DFT results

## monoclinic VOF3 (vanadium trifluoride oxide) (space group #14), (010) biaxial strain, ε = +0.75%
PBE+D3(BJ) results
volume: 14 Å³ per atom
experiment: unstrained VOF3 (P21/c): volume = 13.02 Å³/atom (183 K, diffraction)

## cubic Ni3ZnSi (space group #221)
SevenNet-0 (machine-learned potential) results
volume: 16 Å³ per atom

## orthorhombic Na2Zn3GeAs4 (space group #21)
PET-OMat-S (machine-learned potential) results
volume: 22 Å³ per atom

## AlB2-type tantalum diboride
PET-OMAD-S (machine-learned potential) results
volume: 9 Å³ per atom
experiment: volume = 8.93 Å³/atom (diffraction)

## rhombohedral ordered KTa0.5Nb0.5O3 (space group #160)
PW91 results
volume: 13 Å³ per atom

## monoclinic In4GaAlP6 (space group #8), ε_[100] = +1.5%, uniaxial
DFT (PBEsol) results
volume: 24 Å³ per atom

## monoclinic InGa3Al2P6 (space group #8)
r2SCAN meta-GGA results
volume: 21 Å³ per atom

## orthorhombic HfSnO4 (space group #51)
DFT (PBEsol) results
volume: 20 Å³ per atom